Relaxed structures from a DFT study of Ca on Zr's site in HfZrO4 (Cmmm)

They can include metastable forms and reference structures, such as a clean host or a free molecule. Learned potentials proposed many of the starting structures, and made any amorphous part.

A periodic cell (CaHf12O48Zr11, charge +2, net moment 2 μB), relaxed in DD-RSH-CAM with forces of up to 0.17 eV/Å left:
72
Lattice="6.855 -6.8707 0 -6.855 -6.8707 0 0 0 -9.7154" pbc="T T T"
O 1.29 -10.281 -9.697
Hf 3.39 -10.281 -9.703
Hf 6.653 -6.878 -9.687
O 1.319 -3.422 -9.658
O -4.896 -6.949 -8.686
O -0.156 -12.401 -8.094
Zr -0.051 -10.298 -8.098
O -3.302 -8.979 -8.088
O 3.405 -8.913 -8.102
O -0.066 -8.172 -8.099
Zr 3.352 -6.871 -8.1
Ca -2.673 -6.659 -8.101
O -0.169 -5.585 -8.101
O 3.42 -4.766 -8.103
O -3.41 -4.609 -8.1
Zr -0.098 -3.449 -8.098
O -0.226 -1.35 -8.094
O -4.897 -6.97 -7.399
O -1.381 -10.281 -6.463
O 1.29 -10.277 -6.504
Hf 3.389 -10.28 -6.5
Hf 6.644 -6.877 -6.487
O 2.133 -6.841 -6.465
O 4.699 -6.849 -6.463
O 1.319 -3.431 -6.542
Hf 0.082 -6.888 -6.437
Hf 3.392 -3.56 -6.413
O -1.355 -3.431 -6.429
O -1.92 -6.907 -6.131
O 0.069 -12.434 -4.909
Zr 0.003 -10.295 -4.858
O -3.525 -8.967 -4.905
O -3.52 -4.81 -4.913
Zr 0.007 -3.437 -4.86
O 0.078 -1.299 -4.903
O 3.414 -8.986 -4.815
O 0.13 -8.209 -4.821
Zr -3.313 -6.884 -4.803
Zr 3.444 -6.92 -4.819
O 0.12 -5.524 -4.84
O 3.421 -4.777 -4.812
O -2.048 -6.879 -3.265
O 1.314 -10.365 -3.24
Hf -3.456 -10.265 -3.242
O -1.35 -10.274 -3.243
Hf -6.767 -6.861 -3.232
O -4.71 -6.882 -3.241
Hf 0.122 -6.852 -3.245
O 2.152 -6.86 -3.236
O 4.812 -6.881 -3.244
Hf -3.453 -3.483 -3.241
O -1.339 -3.467 -3.243
O 1.322 -3.393 -3.24
O 3.416 -8.985 -1.669
O 0.121 -8.21 -1.667
Zr -3.274 -6.88 -1.722
Zr 3.455 -6.919 -1.659
O 3.423 -4.771 -1.665
O 0.066 -12.435 -1.567
Zr 0.002 -10.297 -1.625
O -3.516 -8.961 -1.585
O 0.11 -5.524 -1.645
O -3.508 -4.814 -1.576
Zr 0.003 -3.435 -1.622
O 0.077 -1.298 -1.574
O -1.92 -6.912 -0.347
Hf 0.081 -6.891 -0.052
Hf 3.392 -3.549 -0.07
O -1.355 -3.43 -0.052
O -1.381 -10.274 -0.016
O 4.708 -6.853 -0.015
O 2.136 -6.844 -0.024
